{"formula": "Y₇CdF₂₃", "sg": "#6", "xc": "r2SCAN", "shear modulus [GPa]": 40, "Young's modulus [GPa]": 104}
{"formula": "La₁₀Mg₅Ga₂Ge₃O₂₉", "sg": "#1", "xc": "r2SCAN+U", "shear modulus [GPa]": 83, "Young's modulus [GPa]": 211}
{"formula": "KGeTaO₅", "sg": "#14", "xc": "r2SCAN", "shear modulus [GPa]": 49, "Young's modulus [GPa]": 119}
{"formula": "CsCl-type FeSi", "xc": "r2SCAN", "shear modulus [GPa]": 139, "Young's modulus [GPa]": 355, "experimental value": "FeSi (P213): shear modulus 116.5 GPa (ultrasonic interferometry with synchrotron X-rays), Young's modulus 310 GPa"}